DFT results

When Ag2BeS4Sn [#121] is calculated with r²SCAN, the volume per atom is 21.1 A^3/atom.
When ordered Sr2Ge0.5Si0.5S4 [#26] is calculated with r2SCAN+rVV10, the volume per atom is 24.4 A^3/atom.
We ran r²SCAN on N8Y3Zr5 [#166] and found that its volume per atom is 12.9 A^3/atom.
We ran r2SCAN+rVV10 on AuCsS3Sn [#124] and found that its volume per atom is 29.6 A^3/atom.
When Zn2Mn2Nb2O9 (P3c1) is measured, the volume is 11.46 Å³/atom (diffraction). When Zn2Mn2Nb2O9 [P-3c1] is calculated with r²SCAN, the volume per atom is 11.3 A^3/atom.
When HgLa2O2S2 [#137] is calculated with r²SCAN, the volume per atom is 20.7 A^3/atom.
When Ba2N2Zr [#164] is calculated with r2SCAN+rVV10, the volume per atom is 21.9 A^3/atom.
When AgIr17Mg36 [#123] is calculated with r²SCAN, the volume per atom is 16.7 A^3/atom.
We ran r²SCAN on Pd5Sc [#191] and found that its volume per atom is 17.1 A^3/atom.
When LaAlGe (I41md) is measured, the volume is 23.23 Å³/atom (diffraction). We ran r²SCAN on lanthanum aluminum germanide [#109] and found that its volume per atom is 23.6 A^3/atom.
We ran r2SCAN+U on BiCaCr2Mg28O32 [#12] and found that its volume per atom is 9.9 A^3/atom.
In the lab, MgPrRh (Pnma) shows a volume of 21.75 Å³/atom (diffraction). When MgPrRh [#62] is calculated with r²SCAN, the volume per atom is 22.1 A^3/atom.
When LiZr4Se8 [R-3m] is calculated with r²SCAN, the volume per atom is 25.1 A^3/atom.
We ran r²SCAN on B3ScTa [#63] and found that its volume per atom is 10.4 A^3/atom.
We ran r2SCAN+rVV10 on Mg2Cd3Se5 [I-4m2] and found that its volume per atom is 27.4 A^3/atom.
We ran DFT-LDA on AlSb3Sr3 [#64] and found that its volume per atom is 32.2 A^3/atom.
We ran r²SCAN on Hf4N7OY4 [#160] (NM calculation) and found that its volume per atom is 12.8 A^3/atom.
When ordered HfTe0.875Se4S0.125 [#12] is calculated with vdW-DF-cx, the volume per atom is 25.7 A^3/atom.
When N4YZr4 [#12] is calculated with r²SCAN, the volume per atom is 14.0 A^3/atom.
When P4N3Cl11 [R3] is calculated with r2SCAN+rVV10, the volume per atom is 25.4 A^3/atom.
When Te7Y5 [#12] is calculated with r2SCAN+rVV10, the volume per atom is 31.9 A^3/atom.
We ran r2SCAN+rVV10 on Cu2Li [#227] and found that its volume per atom is 13.2 A^3/atom.
We ran HSE on barium divanadate [#2] and found that its volume per atom is 16.7 A^3/atom.
When Br6Cs4Mg [#167] is calculated with r2SCAN+rVV10, the volume per atom is 39.4 A^3/atom.
In the lab, SiS2 (I-42d) shows a volume of 21.34 Å³/atom (diffraction). We ran HSE on tetragonal silicon(IV) sulfide and found that its volume per atom is 22.6 A^3/atom.
When GaO3Si [#88] is calculated with r2SCAN+rVV10, the volume per atom is 15.1 A^3/atom.
We ran HSE06+D3 on S16W7Zr [#160] and found that its volume per atom is 17.0 A^3/atom.
In the lab, YAlO3 (P63/mmc) shows a volume of 12.34 Å³/atom (diffraction). We ran r²SCAN on YAP (yttrium monoaluminate) and found that its volume per atom is 10.2 A^3/atom.
We ran r2SCAN+rVV10 on B4Zr [#127] (NM calculation) and found that its volume per atom is 9.3 A^3/atom.
When B4Co4MgSc [#65] is calculated with r²SCAN, the volume per atom is 9.9 A^3/atom.
In the lab, Mo4Na5O16Tb (I41/a) shows a volume of 14.33 Å³/atom (diffraction). When Mo4Na5O16Tb [#88] is calculated with r²SCAN, the volume per atom is 14.2 A^3/atom.
When pyrochlore Er2O7V2 is calculated with r²SCAN, the volume per atom is 11.1 A^3/atom.